{"formula": "Sn3ZnO4", "sg": "I4mm, #107", "case": "freestanding sheet, 1L nanosheet", "xc": "PBE+D3(BJ)", "cleavage energy [J/m2]": 0.46}
{"formula": "(110) MgAg2Cd surface", "sg": "Fm-3m, #225", "case": "9.3 Å thick layer", "xc": "DFT-LDA", "surface energy [J/m2]": 1.21}
{"formula": "CoSi", "case": "(110)-oriented film, roughly 10 Å in thickness, outermost Co sites occupied by Ir", "xc": "DFT-LDA", "net magnetic moment [μB/atom]": 0.10}
{"formula": "(11-20) Cd2SSe surface", "sg": "R3m, #160", "case": "4.3 Å thick layer", "xc": "HSE06@PBE", "ionization energy [eV]": 6.50}
{"formula": "A-type Y2O3", "sg": "P-3m1", "case": "(11-20) surface, 11.0 Å film", "xc": "HSE06@PBE", "theoretical smallest direct gap [eV]": 4.303, "expt.": "bulk Y2O3 (Ia-3): band gap = 5.6 eV (approximate value)"}
{"formula": "Ca2CuGe", "sg": "Amm2", "xc": "PBE+D3(BJ)", "density of states within about 0.4 eV of the Fermi level [states/eV per atom]": 0.563}
{"formula": "InGaBAl3N6", "sg": "Cm, #8", "xc": "PET-OMat-S (machine-learned potential)", "highest zone-centre vibration of the computed cell [cm⁻¹]": 965.9}
{"formula": "(100) beta-LiGaO2 surface", "case": "5.4 Å thick layer", "xc": "DFT-LDA", "remark": "doubtful: it includes the strain energy of another functional's geometry", "surface energy [J/m2]": 1.37}
{"formula": "GeSi5N8", "sg": "I-4", "case": "Bi substituting for Si (site 2 of 2), 1 in 10", "xc": "MACE-MPA-0 (machine-learned potential)", "substitution energy [eV]": 5.27}
{"formula": "2H-LaBr2", "case": "freestanding sheet, 4-layer slab", "xc": "DFT-LDA", "work function [eV]": 4.31}
{"formula": "Al4As3P", "sg": "P-43m, #215", "case": "neutral Al on the P site (Al_P), 64-atom supercell", "xc": "WC", "theoretical widest gap near the Fermi level [eV]": 0.385, "theoretical gap between filled and empty levels [eV]": 0.000}
{"formula": "LiMnVO4", "sg": "Cmcm, #63", "case": "N substituting for O (N_O) (4-fold site), 6.25% N-doped", "xc": "r2SCAN meta-GGA", "remark": "not the ground state", "lattice constant a [Å]": 5.720, "lattice constant b [Å]": 8.535, "lattice constant c [Å]": 6.300, "mean distance from the doped site to its nearest neighbour [Å]": 1.792, "change in volume per atom [%]": -1.499}
{"formula": "(010) CoNiSi2 surface", "sg": "Pmn2_1, #31", "case": "10.4 Å thick layer", "xc": "DFT-LDA", "density of states within about 0.2 eV of the Fermi level [states/eV per atom]": 0.686}
{"formula": "hessite (Ag2Te)", "xc": "PET-MAD-S 1.6 (machine-learned potential)", "volume [Å³/atom]": 23.1, "expt.": "volume = 22.56 Å³/atom (297 K, diffraction)"}
{"formula": "SnGeBi4Te8", "sg": "C2/m", "xc": "r2SCAN+rVV10", "hole mass (harmonic mean over directions) [m_e]": 0.105}
{"formula": "(110) TiNbGe4 surface", "sg": "F222, #22", "case": "8.7 Å thick layer", "xc": "DFT (PBE)", "density of states within about 0.2 eV of the Fermi level [states/eV per atom]": 0.734}
{"formula": "O3-type NaCrS2", "xc": "r2SCAN+rVV10", "largest spin moment on one atom [μB]": 2.815, "expt.": "ordered moment = 2.48 μB (for Cr, powder neutron diffraction)"}
{"formula": "InN", "sg": "F-43m, #216", "case": "neutral In self-interstitial (In_i), supercell size: 32 atoms, chemical potential limit: In-rich", "xc": "PET-OMat-S (machine-learned potential)", "formation energy [eV]": 5.91}
{"formula": "FeNi4", "sg": "C2/m", "case": "(100) surface, 3.6 Å film", "xc": "DFT (PBE)", "density of states within about 0.2 eV of the Fermi level [states/eV per atom]": 1.567, "spin polarisation near the Fermi level [%]": -77.06, "largest spin moment on one atom [μB]": 2.876}
{"formula": "WIrO4", "sg": "I4_1md, #109", "xc": "DFT (PBE)", "formation energy [eV/atom]": -1.31}
{"formula": "(001) CsSrBr3 surface", "sg": "Pnma, #62", "case": "16.2 Å thick layer", "xc": "DFT (PBEsol)", "mean distance to the nearest neighbour [Å]": 3.083, "distance between the film's outermost nuclei [Å]": 14.93, "shortest distance between two atoms [Å]": 2.893}
{"formula": "TiNi2Al", "sg": "Fm-3m", "case": "neutral Ni vacancy, 32-atom cell, from the pure elements", "xc": "AM05", "remark": "doubtful: it includes the strain energy of another functional's geometry", "formation energy [eV]": 1.62}
{"formula": "Zr2SnPtS8", "sg": "C2/m, #12", "xc": "PBE+D3(BJ)", "formation energy [eV/atom]": -0.99}
{"formula": "CdI2-type VTe2", "case": "freestanding sheet, 2-layer slab", "xc": "DFT-LDA", "theoretical band gap [eV]": 0.00}